Calculated properties

Q: What does PBEsol+D3(BJ) give for SnSi2CGe2 (Imm2, orthorhombic)?
A: The near-Fermi-level density of states (DOS, window half-width ≈ 0.2 eV) is 0.228 states/eV per atom.

Task: estimate the optB88-vdW result for a film, in (100) orientation, of SrZnPF (about 8 Å thick).
Answer: calculated Eg 1.20 eV

Measurements on Ti3Pd5 (P4/mmm) find a = 3.263, c = 11.436 Å (tetragonal tP8).
Task: estimate the GGA-PBE result for Ti3Pd5 (P4/mmm, tetragonal).
Answer: cell length a 3.301 Å, cell length c 11.52 Å, theoretical density 8.934 g/cm³, ⟨dNN⟩ 2.679 Å and shortest interatomic distance 2.628 Å

Task: estimate the MACE-MPA-0 (machine-learned potential) result for a neutral Al vacancy in ScAl2N3 (Immm) (30-atom cell, from the pure elements).
Answer: formation enthalpy 5.30 eV

Q: What does DFT-LDA give for the (100) Li3Mo2AlO6 surface (C2/m, monoclinic) (9.0 Å film)?
A: The calculated Eg is 0.00 eV.

Task: estimate the GGA-PBE result for the (010) surface of FeB-type TiSi (Pnma) (11.0 Å film).
Answer: WF 3.93 eV

Q: What does GGA-PBEsol give for antimony incorporated on the selenium sublattice (SbSe) (next to 1 Mo and 2 Re) in ReMoS2Se2 (C2/m, monoclinic) (25% Sb)?
A: The near-Fermi-level density of states (DOS, window half-width ≈ 0.4 eV) is 0.259 states/eV per atom.

Q: What does DFT-LDA give for a neutral N vacancy (site 2 of 3) in Ga2Al2N3P (Pmm2) (32-atom cell)?
A: The near-Fermi-level density of states (DOS, window half-width ≈ 0.4 eV) is 0.110 states/eV per atom.

Q: What does HSEsol give for a nanosheet of Bi3SbAs2Se3Te6?
A: The calculated Eg is 0.85 eV.

Task: estimate the GGA-PBE result for TiSnSe4O12 (P-1, triclinic).
Answer: directionally averaged hole effective mass (harmonic mean) 2.346 m₀

Task: estimate the r2SCAN+D3(BJ) result for tantalum incorporated on the niobium sublattice (TaNb) in Hf5NbC6 (P-3m1, trigonal) (1 in 4).
Answer: near-Fermi-level density of states (DOS, window half-width ≈ 0.4 eV) 0.183 states/eV per atom

Task: estimate the GGA-PBE result for the (110) Na2PS3 surface (C2/m, monoclinic) (5.6 Å film) (remark: doubtful: it includes the strain energy of another functional's geometry).
Answer: surface energy γ 0.15 J m-2

Q: What does DFT-LDA give for the (11-20) surface of K2ClBr (R-3m) (8.8 Å film)?
A: The surface energy γ is 0.32 J m-2.

Experiment gives Si (Fd-3m) a volume of 20.02 Å³/atom (300 K, diffraction).
Task: estimate the GGA-PBEsol result for silicon.
Answer: volume 20.1 Å³ per atom

Task: estimate the r2SCAN meta-GGA result for Zn2SiGeN4 (P2_1, monoclinic).
Answer: max. Γ phonon freq. (computed cell) 873.2 cm-1 and excess enthalpy over a mechanical mixture of P21/c ZnGeN2 and P21/c ZnSiN2 2.534 meV per atom

Task: estimate the HSE06@PBE result for La2PbS4 (I-42d, tetragonal).
Answer: calculated widest gap in the density of states around EF 3.579 eV and calculated electronic gap between occupied and empty levels 3.579 eV

Q: What does DFT-LDA give for WNbSe2Te2 (P3m1) (remark: doubtful: the average over energy may be far from the value at the Fermi level itself, and can even change the other way)?
A: The near-Fermi-level density of states (DOS, window half-width ≈ 0.4 eV) is 0.456 states/eV per atom.

Task: estimate the r2SCAN meta-GGA result for the (001) surface of CoPdSi2 (P21) (4.6 Å film) (remark: doubtful: it includes the strain energy of another functional's geometry).
Answer: surface energy γ 1.00 J m-2

Task: estimate the GGA-PBEsol result for Hf2Zr2Ni7Ge6 (Fmmm, orthorhombic).
Answer: near-Fermi-level density of states (DOS, window half-width ≈ 0.4 eV) 0.747 states/eV per atom

Q: What does PET-OMAD-S (machine-learned potential) give for the (010) WMo surface (Pmm2, orthorhombic) (6.7 Å film)?
A: The surface energy γ is 3.32 J m-2.

Q: What does GGA-PBEsol give for tungsten incorporated on the molybdenum sublattice (WMo) in ZrMo2 Laves phase (1 in 16)?
A: The near-Fermi-level density of states (DOS, window half-width ≈ 0.4 eV) is 0.613 states/eV per atom.

Q: What does GGA-PBEsol give for magnesium orthogermanate (I-42d, tetragonal)?
A: The second-order elastic constant C44 is 59.86 GPa and the Poisson's ratio νH in the Hill approximation is 0.294.

Q: What does r2SCAN meta-GGA give for MoGeSi (I4mm, tetragonal) (remark: without LO-TO splitting)?
A: The highest-frequency Γ mode without LO–TO splitting is 366 cm-1.

Task: estimate the r2SCAN meta-GGA result for Ga substituting for Si (next to 4 Ge, 5 Ni and 1 Pt) in Pt2Ni2GeSi3 (P4mm) (under -2% of biaxial strain in the (001) plane, 1 in 12).
Answer: near-Fermi-level density of states (DOS, window half-width ≈ 0.4 eV) 0.226 states/eV per atom